CrLi$_{2}$F$_{6}$ (space group P4$_{2}$/mnm, tetragonal) by MACE-MPA-0 (machine-learned potential) → shear modulus (Hill average) 29.47 GPa, Young's modulus (Hill average) 73.58 GPa, elastic constant C11 78.52 GPa, elastic constant C12 37.58 GPa, elastic constant C13 23.34 GPa, elastic constant C33 114.9 GPa
SnNiZr half-Heusler by MACE-MPA-0+D3(BJ) (machine-learned potential) → shear modulus (Hill average) 70.99 GPa, Young's modulus (Hill average) 184.1 GPa, elastic constant C11 243.9 GPa, elastic constant C12 104.4 GPa, elastic constant C44 71.81 GPa, Poisson's ratio (Hill average) 0.297; vs measured: shear modulus = 85 GPa (half-Heusler, isotropic polycrystal, printed as c44, RUS), Young's modulus = 241.1 GPa (half-Heusler, polycrystal, hot-pressed, nanoindentation), Poisson's ratio = 0.249 (half-Heusler, polycrystal, RUS)
HfZr2TiSi8 (space group Amm2) by MACE-MPA-0 (machine-learned potential) → shear modulus (Hill average) 100.8 GPa, Young's modulus (Hill average) 244.9 GPa
Hf2ZrBC2 (space group P3m1) by PET-OMAD-S (machine-learned potential) → shear modulus (Hill average) 134.2 GPa, Young's modulus (Hill average) 329.6 GPa, elastic constant C11 377.9 GPa, elastic constant C12 117.1 GPa, elastic constant C13 121.9 GPa, elastic constant C33 339.5 GPa
CoPtSi (space group P6$_{3}$/mmc, hexagonal) by SevenNet-l3i5 (machine-learned potential) → shear modulus (Hill average) 54.17 GPa, Young's modulus (Hill average) 152.4 GPa, elastic constant C11 361.2 GPa, elastic constant C12 272.4 GPa, elastic constant C13 222.3 GPa, elastic constant C33 323.1 GPa
MoHfN$_{2}$ (space group P$\bar{6}$m2, hexagonal) by PET-MAD-S 1.6 (machine-learned potential) → shear modulus (Hill average) 155.4 GPa, Young's modulus (Hill average) 382.6 GPa, elastic constant C11 450.8 GPa, elastic constant C12 174.1 GPa, elastic constant C13 94.44 GPa, elastic constant C33 508.8 GPa
PbGeO4 (space group Cmmm) by MACE-MPA-0 (machine-learned potential) → shear modulus (Hill average) 75.28 GPa, Young's modulus (Hill average) 195.9 GPa, Poisson's ratio (Hill average) 0.301, longitudinal speed of sound in a polycrystal 5.811 km/s, transverse speed of sound in a polycrystal 3.099 km/s, elastic Debye temperature 448.5 K
GaPNSb (space group P3m1, trigonal) by SevenNet-0 (machine-learned potential) (remark: doubtful: it relaxed to a cell whose proportions differ from the given one's by over 8%) → shear modulus (Hill average) 11.05 GPa, Young's modulus (Hill average) 30.48 GPa, elastic constant C11 87.74 GPa, elastic constant C12 72.47 GPa, elastic constant C13 8.09 GPa, elastic constant C33 60.45 GPa
NiIrW$_{2}$ (space group Pmmm, orthorhombic) by SevenNet-l3i5 (machine-learned potential) (remark: doubtful: it relaxed to a cell whose proportions differ from the given one's by over 8%) → shear modulus (Hill average) 67.74 GPa, Young's modulus (Hill average) 189.8 GPa, Poisson's ratio (Hill average) 0.401, longitudinal speed of sound in a polycrystal 4.802 km/s, transverse speed of sound in a polycrystal 1.955 km/s, elastic Debye temperature 270.3 K
MoTiN$_{2}$ (space group P$\bar{6}$m2, hexagonal) by MACE-MPA-0 (machine-learned potential) → shear modulus (Hill average) 132.6 GPa, Young's modulus (Hill average) 341.1 GPa, elastic constant C11 533.7 GPa, elastic constant C12 192.4 GPa, elastic constant C13 160.4 GPa, elastic constant C33 358.3 GPa
ScTaSn2 (space group Pmn21) by PET-OMat-S (machine-learned potential) → shear modulus (Hill average) 27.85 GPa, Young's modulus (Hill average) 76.18 GPa, Poisson's ratio (Hill average) 0.368, longitudinal speed of sound in a polycrystal 3.906 km/s, transverse speed of sound in a polycrystal 1.787 km/s, elastic Debye temperature 213.8 K
AlScCu$_{2}$O$_{4}$ (space group P$\bar{1}$, triclinic), on the lattice of Cu2InAlO4 by DFT (PBE) → shear modulus (Hill average) 56.97 GPa, Young's modulus (Hill average) 147.8 GPa, Poisson's ratio (Hill average) 0.298, longitudinal speed of sound in a polycrystal 6.660 km/s, transverse speed of sound in a polycrystal 3.575 km/s
Fe$_{4}$GeSi$_{3}$ (space group R3, rhombohedral) by MACE-MPA-0 (machine-learned potential) → shear modulus (Hill average) 117.2 GPa, Young's modulus (Hill average) 286.6 GPa, elastic constant C11 331.3 GPa, elastic constant C12 103.0 GPa, elastic constant C13 91.35 GPa, elastic constant C33 318.9 GPa
NbN (space group I4$_{1}$md, tetragonal) by DFT (PBE) → shear modulus (Hill average) 232.9 GPa, Young's modulus (Hill average) 560.2 GPa, elastic constant C11 687.1 GPa, elastic constant C12 143.3 GPa, elastic constant C13 139.5 GPa; vs measured: NbN (hexagonal epsilon, P63/mmc): Young's modulus = 510 GPa (ceramic, 300 K, ultrasonic measurements); NbN (hexagonal epsilon-NbN, P63/mmc): shear modulus = 200.5 GPa (ceramic, 300 K, ultrasonic interferometry)
Au$_{10}$YK (space group P6/mmm, hexagonal) by PET-OMAD-S (machine-learned potential) → shear modulus (Hill average) 32.18 GPa, Young's modulus (Hill average) 88.47 GPa, elastic constant C11 159.1 GPa, elastic constant C12 85.76 GPa, elastic constant C13 94.24 GPa, elastic constant C33 201.9 GPa
GaInAg$_{2}$O$_{4}$ (space group P2/m, monoclinic) by MACE-MPA-0 (machine-learned potential) → shear modulus (Hill average) 40.94 GPa, Young's modulus (Hill average) 109.5 GPa, Poisson's ratio (Hill average) 0.338, longitudinal speed of sound in a polycrystal 4.920 km/s, transverse speed of sound in a polycrystal 2.434 km/s, elastic Debye temperature 337.9 K
GaIn$_{2}$Sb$_{3}$ (space group I$\bar{4}$m2, tetragonal) by DFT (PBEsol) → shear modulus (Hill average) 22.78 GPa, Young's modulus (Hill average) 58.51 GPa, elastic constant C11 78.64 GPa, elastic constant C12 21.83 GPa, elastic constant C13 34.88 GPa, elastic constant C33 66.19 GPa
Sc$_{2}$YN$_{3}$ (space group Immm, orthorhombic) by MACE-MPA-0 (machine-learned potential) → shear modulus (Hill average) 144.2 GPa, Young's modulus (Hill average) 344.6 GPa
Mn$_{2}$MgTe$_{3}$ (space group P$\bar{3}$m1, trigonal) by SevenNet-l3i5 (machine-learned potential) → shear modulus (Hill average) 14.35 GPa, Young's modulus (Hill average) 38.37 GPa, elastic constant C11 70.12 GPa, elastic constant C12 37.46 GPa, elastic constant C13 27.24 GPa, elastic constant C33 44.29 GPa
ZnMgSi$_{2}$O$_{6}$ (space group R3, rhombohedral) by SevenNet-l3i5 (machine-learned potential) → shear modulus (Hill average) 91.57 GPa, Young's modulus (Hill average) 235.9 GPa, elastic constant C11 398.2 GPa, elastic constant C12 151.4 GPa, elastic constant C13 74.03 GPa, elastic constant C33 308.9 GPa
TiLaSi (space group I4$_{1}$md, tetragonal) by MACE-MPA-0 (machine-learned potential) → shear modulus (Hill average) 23.26 GPa, Young's modulus (Hill average) 63.02 GPa, elastic constant C11 83.48 GPa, elastic constant C12 61.78 GPa, elastic constant C13 64.18 GPa, elastic constant C33 111.7 GPa
CGeSi$_{14}$ (space group P$\bar{4}$2m, tetragonal) by MACE-MPA-0 (machine-learned potential) → shear modulus (Hill average) 43.22 GPa, Young's modulus (Hill average) 108.8 GPa, elastic constant C11 110.2 GPa, elastic constant C12 57.11 GPa, elastic constant C13 57.49 GPa, elastic constant C33 111.5 GPa
Te$_{2}$MoO$_{9}$ (space group Cmmm, orthorhombic) by CHGNet 0.3.0 (machine-learned potential) → shear modulus (Hill average) 76.21 GPa, Young's modulus (Hill average) 187.5 GPa, Poisson's ratio (Hill average) 0.230, longitudinal speed of sound in a polycrystal 6.958 km/s, transverse speed of sound in a polycrystal 4.118 km/s, elastic Debye temperature 547.7 K
VSiC$_{2}$ (space group P3m1, trigonal) by PET-MAD-S 1.6 (machine-learned potential) → shear modulus (Hill average) 115.2 GPa, Young's modulus (Hill average) 292.9 GPa, elastic constant C11 385.1 GPa, elastic constant C12 118.3 GPa, elastic constant C13 126.4 GPa, elastic constant C33 408.5 GPa
AlSc2N3 (space group P-3m1) by DFT (PBEsol) → shear modulus (Hill average) 157.5 GPa, Young's modulus (Hill average) 383.1 GPa, elastic constant C11 451.6 GPa, elastic constant C12 124.8 GPa, elastic constant C13 97.48 GPa
NiCo$_{8}$Mo (space group P3m1, trigonal) by PET-OMat-S (machine-learned potential) → shear modulus (Hill average) 81.44 GPa, Young's modulus (Hill average) 213.6 GPa, elastic constant C11 299.8 GPa, elastic constant C12 167.3 GPa, elastic constant C13 104.0 GPa, elastic constant C33 348.2 GPa
Ni$_{6}$CoMn (space group P4/mmm, tetragonal) by PET-OMat-S (machine-learned potential) → shear modulus (Hill average) 91.13 GPa, Young's modulus (Hill average) 234.1 GPa, elastic constant C11 253.1 GPa, elastic constant C12 144.7 GPa, elastic constant C13 145.2 GPa, elastic constant C33 251.9 GPa
GdAg3Si2 (space group P6/mmm) by MACE-MPA-0 (machine-learned potential) → shear modulus (Hill average) 31.18 GPa, Young's modulus (Hill average) 83.12 GPa, elastic constant C11 117.7 GPa, elastic constant C12 65.67 GPa, elastic constant C13 60.07 GPa, elastic constant C33 140.3 GPa
ZrCr3B2 (space group P6/mmm) by PET-OMat-S (machine-learned potential) → shear modulus (Hill average) 90.13 GPa, Young's modulus (Hill average) 239.3 GPa, elastic constant C11 322.6 GPa, elastic constant C12 164.6 GPa, elastic constant C13 196.9 GPa, elastic constant C33 326.1 GPa
In3P2As (space group I-4m2) by MACE-MPA-0 (machine-learned potential) → shear modulus (Hill average) 26.14 GPa, Young's modulus (Hill average) 69.02 GPa, elastic constant C11 105.0 GPa, elastic constant C12 33.55 GPa, elastic constant C13 52.77 GPa, elastic constant C33 86.84 GPa
NbAlO$_{4}$ (space group P2$_{1}$/c, monoclinic) by SevenNet-0 (machine-learned potential) → shear modulus (Hill average) 98.78 GPa, Young's modulus (Hill average) 262.2 GPa
spinel Y$_{2}$CdSe$_{4}$ (space group Fd$\bar{3}$m, cubic) by PET-OMat-S (machine-learned potential) → shear modulus (Hill average) 17.75 GPa, Young's modulus (Hill average) 47.74 GPa, elastic constant C11 68.35 GPa, elastic constant C12 42.81 GPa, elastic constant C44 22.13 GPa, Poisson's ratio (Hill average) 0.345